Computed values

GGA-PBEsol gives a (001)-oriented surface of alpha-cristobalite silicon dioxide (7.0 Å thin film) a specific surface energy of 2.07 J m⁻². Measurements on SiO2 (amorphous) find a mean surface energy of 0.27 J/m² (surface enthalpy).

HSE06@PBE predicts that an atomically thin sheet of aluminum nitride (P6̄m2, No. 187) (2 monolayers) has a computed min. direct gap of 4.464 eV. Experiment gives AlN (F-43m) a smallest direct gap of 5.93 eV (film, spectroscopic ellipsometry).

GGA-PBEsol gives a neutral In vacancy (site 3 of 3) in In3AlO6 (R3) (40-atom cell, from the pure elements) (remark: doubtful: it includes the strain energy of another functional's geometry) an E_form of 8.37 eV.

PET-OMAD-S (machine-learned potential) gives ordered TaAs₀.₅P₀.₅ (Imm2, No. 44) a formation energy of -0.81 eV per atom.

B3LYP gives CdZn₂O₃ (P6₃mc, No. 186) a computed largest Eg near the Fermi energy of 2.029 eV and a computed occupied-unoccupied gap of 2.029 eV.

PBE+D3(BJ) predicts that an atomically thin sheet of tantalum(IV) sulfide (R3̄m, No. 166) (2 monolayers) has a cleaving energy of 0.61 J m⁻².

RPBE+D3 gives oxygen incorporated on the nitrogen sublattice (O_N) (next to 3 Si) in ordered Ge₁.₅Si₁.₅N₄ (P6̄, No. 174) (1/16 substitution) (remark: doubtful) a total spin magnetic moment of the cell of 0.499 Bohr magnetons and a maximum local spin moment of 0.022 Bohr magnetons.

LDA predicts that a (112̄0)-oriented surface of Ru₂PtNi (P3m1, No. 156) (4.0 Å thin film) has a net magnetic moment μ of 0.08 μ_B/atom.

LDA predicts that a (010)-oriented surface of TiTaCoAl₃ (Amm2, No. 38) (7.5 Å thin film) has a DOS near EF (about ±0.2 eV) of 0.755 states/eV per atom and a maximum local spin moment of 0.001 Bohr magnetons.

r²SCAN predicts that cubic perovskite BaNbO₃ has a νH of 0.277, a longitudinal wave velocity of the polycrystalline aggregate of 6.849 km s⁻¹, a vt (polycrystal) of 3.803 km s⁻¹ and a θD^el of 525.9 K.

revPBE gives Nb₅MoN₆ (P6̄m2, No. 187) a DOS near EF (about ±0.4 eV) of 0.281 states/eV per atom.

PBEsol+D3(BJ) predicts that the (11-20) surface of InGaZnO4 (R3m) (8.3 Å film) has an ionization potential (IP) of 6.13 eV.

rev-vdW-DF2 gives a neutral missing tungsten atom (v_W) in TiWSi₄ (F222, No. 22) (36 atoms per supercell) a DOS near EF (about ±0.4 eV) of 0.339 states/eV per atom.

PBE+D3(BJ) predicts that a neutral Ga vacancy (next to 1 C and 3 O) in Ga2CO (P3m1) (36-atom cell) has a DOS near EF (about ±0.4 eV) of 0.155 states/eV per atom.

SCAN predicts that an atomically thin sheet of InGaSeTe (R3m, No. 160) (3 monolayers) has a computed band gap of 0.36 eV.

GGA-PBEsol predicts that a neutral F vacancy in K2TiF6 (P-3m1) (27-atom cell, from the pure elements) has an E_form of 5.15 eV.

GGA-PBE gives the (110) surface of rock-salt TiC (Fm-3m) (10.7 Å film) a DOS near EF (about ±0.2 eV) of 0.349 states/eV per atom.

GGA-PBEsol gives a (100)-oriented surface of rutile-type tungsten dioxide (10.0 Å thin film) a DOS near EF (about ±0.2 eV) of 0.338 states/eV per atom.

GGA-PBEsol gives phosphorus incorporated on the carbon sublattice (P_C) in Ti₃Hf₂C₂N₃ (I4/mmm, No. 139) (P doping level: 25%) a DOS near EF (about ±0.4 eV) of 0.390 states/eV per atom.

HSE06@PBE predicts that an atomically thin sheet of 1T-tin(IV) selenide (P3̄m1, No. 164) (3 monolayers) has an ionization potential (IP) of 6.34 eV.

GGA-PBEsol gives a (010)-oriented surface of BaSrRh₄Ge₄ (C2/m, No. 12) (8.4 Å thin film) an average distance from each atom to its closest neighbor of 2.554 Å, an extent of the slab's atomic coordinates along the surface normal of 6.986 Å and a minimum nearest-neighbour distance of 2.333 Å.

PET-MAD-S 1.6 (machine-learned potential) gives a neutral tellurium-on-phosphorus antisite (Te_P) (next to 4 Ti and 2 Zr) in a sheet of TiZrPTe₂ (20-atom cell, chemical potentials of the pure elements) an E_form of 1.52 eV.

GGA-PBEsol predicts that a neutral titanium-on-silicon antisite (Ti_Si) (site 2 of 4) in TiSi₄C₅ (R3m, No. 160) (40-atom cell, chemical potentials of the pure elements) has an E_form of 1.21 eV.

GGA-PBE gives boron incorporated on the silicon sublattice (B_Si) in sinoite (disilicon dinitride oxide) (1/12 substitution) a substitution energy E_sub of 2.99 eV.